Computed values

Q: What does r2SCAN meta-GGA give for interstitial H in Ni6RuZn (space group I41/amd)?
A: The H binding energy (one added atom) is -0.07 eV, the relaxation volume of one H interstitial is 1.8 Å^3, the change in total magnetic moment of the cell on adding one H atom is -2.08 μB and the decrease in total magnetic moment on adding one H atom is 2.08 μB.

Task: estimate the r2SCAN+rVV10 result for orthorhombic Ag2 Ge1 Ra1 S4 (space group I222, No. 23) (elements: metals) (remark: another defect is cheaper).
Answer: lowest antisite pair formation energy 1.44 eV

Q: What does r2SCAN meta-GGA give for interstitial H in hexagonal In1 N3 Ti4 (space group P6$_{3}$/mmc, No. 194)?
A: The H binding energy (one added atom) is -0.31 eV, the relaxation volume of one H interstitial is 2.9 Å^3 and the change in total magnetic moment of the cell on adding one H atom is 0.00 μB.

Q: What does B3LYP give for rhombohedral Ca15 O48 Ru1 Sn16 (space group R3, No. 146) (remark: the magnetic order is undecided)?
A: The highest magnetic moment on any atom is 1.23 μB.

Q: What does r2SCAN meta-GGA give for trigonal Ni3 Pd3 Zr2 (space group P3m1, No. 156)?
A: The cell volume per atom is 15 Å³ per atom.

Task: estimate the r2SCAN+rVV10 result for monoclinic Cs1 Sc9 Te12 (space group Cm, No. 8) (remark: the magnetic order is undecided).
Answer: highest magnetic moment on any atom 0.17 μB, μ$_{0M}$ 0.02 T and unsigned degree of spin polarisation at E$_{F}$ 5 %

Q: What does DFT (PBEsol) give for trigonal Pt3 W1 (space group P-3m1, No. 164)?
A: The net magnetization is 0.0 μB/atom.

Task: estimate the r2SCAN+rVV10 result for a (210)-oriented cubic Bi1 Pt1 Tl1 surface (space group F-43m, No. 216).
Answer: E$_{surf}$ 0.7 J/m^2

Q: What does r2SCAN+rVV10 give for tetragonal La2 Mg1 Pd2 (space group P4/mbm, No. 127)?
A: The modulus of rigidity is 23 GPa and the modulus of elasticity in tension is 62 GPa.

Q: What does r2SCAN meta-GGA give for a (101)-oriented orthorhombic Y2 Zn1 surface (space group Pnma, No. 62)?
A: The work function is 3.2 eV.

Task: estimate the r2SCAN+rVV10 result for OsGe2 (space group Cmce).
Answer: ΔH$_{f}$ 0.0 eV/atom

Q: What does r2SCAN+rVV10 give for trigonal Bi1 F3 O3 Rh2 (space group P31m, No. 157)?
A: The density is 7.15 g/cc, the energy above the lowest-energy combination of other phases is 210 meV per atom and the atomisation energy per atom is 4.32 eV/atom.

Q: What does r2SCAN meta-GGA give for monoclinic Cu3 S3 Sb1 (space group P2$_{1}$/c, No. 14)?
A: The density is 5.09 g/cc, the energy above the lowest-energy combination of other phases is 44 meV per atom and the atomisation energy per atom is 3.56 eV/atom.
In experiments on Cu3 S3 Sb1 (P21/c), the density is 5.1 g/cm³ (skinnerite, calculated from X-ray cell).

Q: What does r2SCAN meta-GGA give for monoclinic B2 Co1 Ni1 (space group P2$_{1}$/m, No. 11)?
A: The net magnetization is 0.0 μB/atom.

Task: estimate the r2SCAN meta-GGA result for a (310)-oriented tetragonal B2 Mn4 Ru1 Si1 surface (space group I4/mcm, No. 140).
Answer: E$_{surf}$ 2.3 J/m^2

Task: estimate the r2SCAN meta-GGA result for Co5Si3 (space group P63/mcm).
Answer: cell volume per atom 11 Å³ per atom

Q: What does r2SCAN+rVV10 give for monoclinic Al3 Bi1 Te6 (space group C2/m, No. 12)?
A: The cell volume per atom is 33 Å³ per atom.

Task: estimate the HSE06 with spin-orbit coupling where it matters, over all directions result for tetragonal As1 O4 Y1 (space group P4/nbm, No. 125).
Answer: effective mass of electrons 0.53 m₀

Q: What does HSE06 hybrid DFT give for tetragonal Ca1 Ce2 O8 U1 (space group I4/mmm, No. 139)?
A: The net magnetization is 0.0 μB/atom.

Q: What does HSE06 hybrid DFT give for stibiotantalite (TaSbO$_{4}$)?
A: The calculated bandgap energy is 4.2 eV.
When it is measured, the band gap is 3.7 eV (powder, diffuse reflectance).

Task: estimate the HSE06 hybrid DFT result for tetragonal Mg4 O5 Zn1 (space group I4/m, No. 87).
Answer: calculated smallest direct gap 5.73 eV, density 4.30 g/cc and energy above the lowest-energy combination of other phases 23 meV per atom

Task: estimate the HSE06 hybrid DFT result for rhombohedral Fe1 Ge2 Mg1 O6 (space group R3, No. 146).
Answer: ΔH$_{f}$ -1.9 eV/atom

Q: What does HSE06 hybrid DFT give for wurtzite AlP?
A: The calculated bandgap energy is 2.7 eV.
Experimentally, AlP (zincblende, F-43m) has a band gap of 2.45 eV (298 K, indirect).

Task: estimate the r2SCAN meta-GGA result for monoclinic Cu1 Ga1 Li4 Se4 (space group P2$_{1}$/m, No. 11).
Answer: ΔH$_{f}$ -1.1 eV/atom

Task: estimate the r2SCAN+rVV10 result for trigonal Mo12 Nb1 O48 Sb1 Zr4 (space group P3, No. 143).
Answer: cell volume per atom 15 Å³ per atom

Q: What does r2SCAN+rVV10 give for monoclinic Se5 Ta2 (space group P2$_{1}$/m, No. 11)?
A: The average surface energy of the equilibrium crystal shape is 0.36 J/m^2, the area fraction of the dominant facet family in the Wulff shape is 46 %, the ECS flatness is 2.16, the equilibrium crystal shape (ECS) elongation is 1.38, the Wulff shape sphericity Ψ is 0.77 and the nanoparticle formation energy (size 5 nm) is -0.718 eV/atom.

Task: estimate the r2SCAN meta-GGA result for orthorhombic In1 La1 S3 (space group Pnma, No. 62).
Answer: ΔH$_{f}$ -1.6 eV/atom

Task: estimate the r2SCAN meta-GGA result for a (10-12)-oriented trigonal Al3 Co2 Os1 surface (space group P-3m1, No. 164).
Answer: work function 4.9 eV

Q: What does r2SCAN meta-GGA give for interstitial H in Mg3FeO4 (space group Pm-3m)?
A: The H binding energy (one added atom) is -2.58 eV, the relaxation volume of one H interstitial is 5.3 Å^3 and the change in total magnetic moment of the cell on adding one H atom is 1 μB.

Q: What does r2SCAN meta-GGA give for orthorhombic B2 Mo2 W1 (space group Pmmn, No. 59)?
A: The density is 11.54 g/cc, the energy above the lowest-energy combination of other phases is 25 meV per atom, the atomisation energy per atom is 6.70 eV/atom and the density of states at the Fermi level is 0.40 per eV per atom.

Task: estimate the r2SCAN meta-GGA result for tetragonal Mg1 S2 Zn1 (space group P-4m2, No. 115).
Answer: ΔH$_{f}$ -1.3 eV/atom

Task: estimate the RPBE result for the (001) surface of Cs7Pd12S16 (space group Pmm2) (slab: large) (remark: relaxed again to a c axis 10% longer than its try's).
Answer: RPBE E$_{ad}$(OH) 1.42 eV, RPBE E$_{ad}$(OOH) 4.48 eV and E$_{ads}$(OH) − E$_{ads}$(OOH) (RPBE) -3.06 eV